- monoclinic ordered HfS1.2Se0.8 (Cm), -1% (001) biaxial strain: HSE06@PBE theoretical min. direct gap 1.417 eV
- Au8O3S (P-42m), +1.6% biaxial strain in the (001) plane: PW91 theoretical min. direct gap 0.492 eV
- Li2ZrTeO6 (R3): PBE0 theoretical min. direct gap 5.675 eV
- α-GeTe, -1.6% (10-10) biaxial strain: PBEsol theoretical min. direct gap 0.413 eV
- cubic HfO2 (Fm-3m): LDA theoretical min. direct gap 3.746 eV [expt.: HfO2 (phase not stated): smallest direct gap = 5.9 eV]
- GaAlSb2 (R3m): HSE06 theoretical min. direct gap 1.040 eV
- tetragonal NaCuZnTe2 (P-4m2): SCAN theoretical min. direct gap 0.743 eV
- tetragonal BaAl2ZrO6 (P4/mmm): SCAN theoretical min. direct gap 2.545 eV
- Ga3PAs2 (Cc), +2.25% biaxial strain in the (010) plane, other dimensions held: PBE0@PBE theoretical min. direct gap 1.853 eV
- trigonal ordered BaAl0.25Ga0.75SiH (P3m1), at the lattice parameters of Sr4AlGa3Si4H4: PBE theoretical min. direct gap 0.955 eV
- Ta2O5 (Pmmn): HSE06@PBE theoretical min. direct gap 4.565 eV [expt.: Ta2O5 (Amm2): band gap = 4.0 eV (powder, diffuse reflectance)]
- ZrPtS4, two-dimensional crystal, uniaxially strained in-plane by +2%, normal to a shortest lattice vector, remaining dimensions unchanged: LDA theoretical min. direct gap 0.980 eV
- rhombohedral Li2TaAsO6 (R-3), at the lattice parameters of Li2TaNbO6: r2SCANh theoretical min. direct gap 3.572 eV
- tetragonal InSe (I4/mcm), at the lattice parameters of InTe: PBE theoretical min. direct gap 0.495 eV [expt.: unstrained InSe (rhombohedral, R3m): smallest direct gap = 1.35 eV]
- monoclinic ZrWO5 (Pm): r²SCAN theoretical min. direct gap 1.334 eV
- triclinic Te2Se7 (P1), under 1 GPa: HSE06@PBE theoretical min. direct gap 0.558 eV
- hexagonal TiSiC2 (P6_3mc), +1% (0001) biaxial strain: r²SCAN theoretical min. direct gap 1.321 eV
- rhombohedral BiAsSeTe2 (R3m): HSE06 theoretical min. direct gap 0.222 eV
- LiCaSb (P4/nmm), +1% biaxial strain in the (001) plane: WC theoretical min. direct gap 0.865 eV
- tetragonal TiSn3O6 (P4/mmm): LDA theoretical min. direct gap 1.264 eV
- orthorhombic ordered Na0.5Li0.5TaO3 (Cmmm): TPSS theoretical min. direct gap 2.920 eV
- BaZnCO3F2 (P63/m), -1.5% biaxial strain in the (10-10) plane: vdW-DF2 theoretical min. direct gap 5.500 eV
- TiZr2Se6 (R-3): HSE06 (remark: doubtful: the step to a band edge, which was taken from another method's bands, may not hold here) theoretical min. direct gap 1.295 eV
- monoclinic Al2Te3 (Cc): PBE0@PBE theoretical min. direct gap 2.756 eV [expt.: Al2Te3 (wurtzite, P63mc): optical gap = 2.2 eV (300 K)]